Simulation summary

At the r2SCAN level, Pd₂Ni₂GeTi [P4mm] shows a density of 8.973 g/cm³, a mean distance to the nearest neighbour of 2.440 Å, a lattice constant a of 3.610 Å, a lattice constant c of 6.399 Å and a mean distance from the Ti site to its 9 nearest neighbours of 2.530 Å.
According to PBEsol, TaNi₂B₄ [Immm] has a volume of 8.5 Å³ per atom.
At the MACE-MPA-0 (machine-learned potential) level, Mn5Co6Ga [Cmmm] shows a bulk modulus of 179 GPa.
According to r²SCAN+rVV10, Hf₃SSe₃Te₂ [Cm] (-0.75% uniaxial strain along [010]) has a longest distance from S to its first shell of neighbours of 2.547 Å and a mean transverse strain of 0.144 %.
According to PBEsol, CsTlCu₂Br₄ [I222] (on the lattice of CsTlCu2Cl4) (remark: doubtful) has a mean electron mass of 2.98 electron masses.
At the HSE06 level, ScZn₃AlO₆ [R3m] (at 3 GPa) shows a calculated band gap of 3.93 eV.
At the HSE06 level, Pb₂Zn₂S₃Te [Amm2] (at 2 GPa) shows a volume of 26.9 Å³ per atom.
At the LDA level, Sc₄SnC₂Se [P6̄m2] shows a density of states within about 0.2 eV of the Fermi level of 0.264 states/eV per atom.
At the CHGNet 0.3.0 (machine-learned potential) level, VS [Pnma] (-1.6% biaxial strain in the (010) plane) shows an energy relative to the unstrained cell of 4.782 meV/atom and a mean in-plane stress, positive in tension of -3.210 GPa.
According to HSE06, YAlGeO₅ [Pbam] (+4.5% biaxial strain in the (010) plane, other dimensions held) has a calculated band gap of 5.28 eV.
According to r2SCAN, Mg₂Nb₃O₈ [C2/m] (remark: doubtful: a missing or small moment may come from starting with too little spin, or none) has a calculated band gap of 0.00 eV.
At the HSE06+D3(BJ) level, C₁₂H₁₂S₄ [P2₁/c] (at 6 GPa) shows a volume of 8.1 Å³ per atom. As measured, C12H12S4 (P21/c) at ambient pressure has a volume of 10.66 Å³/atom (296 K, diffraction).
According to PBEsol, Rb₂AgLuF₆ [Fm3̄m] has a reflectance at 589 nm of 5.145 %, a refractive index at 589 nm of 1.587, an extinction coefficient at 589 nm of 0.000, a refractive index at 193 nm of 1.734 and an extinction coefficient at 193 nm of 0.226.
At the PBEsol level, K3BSb2 [C2/c] (on the lattice of K3BAs2) shows a mean electron mass of 0.81 electron masses.
At the PBEsol level, chalcopyrite CuGaS₂ (-3% uniaxial strain along [110]) shows a volume of 18.4 Å³ per atom. In experiments on unstrained CuGaS2 (I-42d), the volume is 18.72 Å³/atom (diffraction).
According to HSE06+BSE, KMgBiI₆ [P312] (at 3 GPa) has a binding energy of the lowest direct exciton of 0.424 eV, an energy of the lowest bright exciton of 3.082 eV and a refractive index at 589 nm with excitons of 2.655.
According to PBEsol, MoZn [I4/mmm] has a volume of 14.6 Å³ per atom.
At the PET-OMat-S (machine-learned potential) level, PtPd₂In [P4/mmm] shows an elastic constant C44 of 68.03 GPa, a Poisson's ratio (Hill average) of 0.373, a longitudinal speed of sound in a polycrystal of 4.028 km/s, a transverse speed of sound in a polycrystal of 1.815 km/s and an elastic Debye temperature of 239.5 K.
According to PET-OMAD-S (machine-learned potential), Ca3LaSe4 [Cmmm] (-1.5% uniaxial strain along [010]) has an energy relative to the unstrained cell of 2.343 meV/atom and a uniaxial stress, positive in tension of -1.979 GPa.
At the r2SCAN level, VPO₅ [P4₂/mbc] (-1% uniaxial strain along [001]) shows a static permittivity of 10.5.
According to r2SCAN, ZrVSi [P-62m] (on the lattice of ZrTiSi) has a mean distance to the nearest neighbour of 2.678 Å and a mean distance from the V site to its 12 nearest neighbours of 2.925 Å.
At the PET-OMat-S (machine-learned potential) level, Ta2NbN3 [P-6] (+1.5% biaxial strain in the (0001) plane, other dimensions held) shows an energy relative to the unstrained cell of 11.27 meV/atom and a mean in-plane stress, positive in tension of 10.02 GPa.
At the GW (G0W0@r²SCAN) level, C₉H₇N₅ [P1̄] (at 3 GPa) shows a calculated smallest direct gap of 5.856 eV.
At the r2SCAN level, NpB₂Si [R3̄m] shows a density of states within about 0.4 eV of the Fermi level of 0.527 states/eV per atom, a spin polarisation near the Fermi level of 32.33 % and a largest spin moment on one atom of 3.511 μB.